Calculated properties

We ran rev-vdW-DF2 on AlB3N4 in Pmm2 and found that its theoretical band gap is 2.3 eV. When MoWSnSe6 in P3m1 is calculated with HSE06, the theoretical band gap is 0.0 eV. Measurements on Pb0.5Sr0.5TiO3 (alloy) find an optical gap of 3.55 eV (film). When SrPbTi2O6 in P4/mmm (+2% biaxial strain in the (001) plane, other dimensions held) is calculated with r2SCAN+rVV10, the theoretical band gap is 2.2 eV. Experiment gives Ru (hexagonal, P63/mmc) a band gap of 0 eV (a metal, no gap). When fcc Ru is calculated with PBE, the theoretical band gap is 0.0 eV. We ran PBE+D3(BJ) on Sn2TiS6 in P-3m1 ((0001) biaxial strain, ε_∥ = +2.4%, ε_⊥ = 0) and found that its theoretical band gap is 0.4 eV. We ran PBEsol on a sheet of ZrS2 (in the SnS2 lattice) and found that its theoretical band gap is 1.1 eV. We ran optB86b-vdW on ZrNbO4 in P-4m2 and found that its theoretical band gap is 0.0 eV. When ZnCdF4 in Cmmm (uniaxially strained by -2% along [100]) is calculated with GW (G0W0@PBE), the theoretical band gap is 6.0 eV. We ran r2SCAN+D3(BJ) on GaIn3Te4 in P3m1 and found that its theoretical band gap is 0.6 eV. We ran PBE+D3 on Ge3Si3N8 in P-6 and found that its theoretical band gap is 3.4 eV. When MgGeO2 in P3m1 is calculated with PBE, the theoretical band gap is 1.4 eV. In the lab, ZrBaO3 (Pm-3m) shows a band gap of 4.74 eV (cubic perovskite, UV-visible transmittance). We ran HSE06 on cubic ZrBaO3 in Pm-3m and found that its theoretical band gap is 4.7 eV. As measured, unstrained IrTe2 (C2/m) has a band gap of 0 eV (a metal, no gap). When IrTe2 in P-3m1 (+3% biaxial strain in the (0001) plane) is calculated with PBE+D3(BJ), the theoretical band gap is 0.0 eV. We ran PBEsol on CdSn4S5 in I-4m2 and found that its theoretical band gap is 0.0 eV. When Al3P2As in P3m1 ([1-100], [11-20] shear strain component = +4.5%) is calculated with PBE0, the theoretical band gap is 2.5 eV. When ScCaSi in P4/nmm is calculated with PBEsol, the theoretical band gap is 0.0 eV. When Co6TaTi in P4/mmm (uniaxially strained by +1.2% along [100]) is calculated with LDA, the theoretical band gap is 0.0 eV. When LiNaSe2 in P-6m2 is calculated with HSE06@PBE, the theoretical band gap is 1.2 eV. We ran GW (G0W0@PBE) on In2PAs in P-4m2 and found that its theoretical band gap is 0.6 eV. When AlSc2Y3N6 in P3m1 is calculated with HSE06, the theoretical band gap is 1.1 eV. We ran r2SCAN on Ni2CoB3 in Amm2 (biaxial ε_∥ = +1%, (001) plane) and found that its theoretical band gap is 0.0 eV. In the lab, GaLiO2 (Pna21) shows a band gap of 5.2 eV. When GaLiO2 in Cmmm is calculated with PBE, the theoretical band gap is 2.7 eV. Experimentally, In0.75Ga0.25P (P63mc) has a band gap of 1.6 eV (nanostructure, 10 K, photoluminescence assigned to band-to-band emission). When In3GaP4 in Cm (on the lattice of In3GaAs4) is calculated with HSE06, the theoretical band gap is 0.9 eV. We ran PBE on KRbCl2 in P4/mmm (uniaxially strained by -2.4% along [001]) and found that its theoretical band gap is 4.8 eV. When AlY2N3 in C2/m is calculated with PBEsol, the theoretical band gap is 0.5 eV. When YIn2ScN4 in P3m1 is calculated with PBE, the theoretical band gap is 0.8 eV. When GeSi2 in P3m1 is calculated with HSE06, the theoretical band gap is 1.1 eV. We ran PBE on TlScGe in F-43m and found that its theoretical band gap is 0.0 eV. When AlGa3Y2N6 in P3m1 is calculated with PBE0, the theoretical band gap is 2.9 eV. When Y3Sc2InN6 in P2/m (+1.5% uniaxial strain along [100], other dimensions held) is calculated with PBE, the theoretical band gap is 0.6 eV. When Al4B4P5As3 in P3m1 is calculated with WC, the theoretical band gap is 0.0 eV. We ran HSE06@PBE on Ga4SeS3 in Pm and found that its theoretical band gap is 2.6 eV.